Computed values

With DFT (r2SCAN), we obtain for tetragonal B4Co4Na in P42/n, #86 a volume of 10 Å³/atom.
With DFT (r2SCAN), we obtain for orthorhombic AuRbTl4 in Pmma, #51 a volume of 31 Å³/atom.
Calculations on monoclinic Ca2Cl2O2 in C2/m, #12 with DFT (r2SCAN) yield a volume of 20 Å³/atom.
Calculations on Ag2MgGeS4 in Pmn21 with r2SCAN+rVV10 yield a volume of 22 Å³/atom.
Experimentally, TiO2 (P42/mnm) has a volume of 10.41 Å³/atom (diffraction). Calculations on hollandite titanium(IV) oxide in I4/m, #87 (treated as non-magnetic) with r2SCAN+U yield a volume of 13 Å³/atom.
Calculations on tetragonal Mg2N2Zn in I4/mmm, #139 with DFT (r2SCAN) yield a volume of 12 Å³/atom.
In the lab, Mn5O13Sr5 (P4/m) shows a volume of 12.29 Å³/atom (293 K, diffraction). With hybrid DFT (HSE06), we obtain for tetragonal Mn5O13Sr5 in P4/m, #83 a volume of 12 Å³/atom.
As measured, Cs2NaYCl6 (Fm-3m) has a volume of 30.97 Å³/atom (diffraction). With r2SCAN+rVV10, we obtain for double perovskite dicesium sodium yttrium hexachloride a volume of 30 Å³/atom.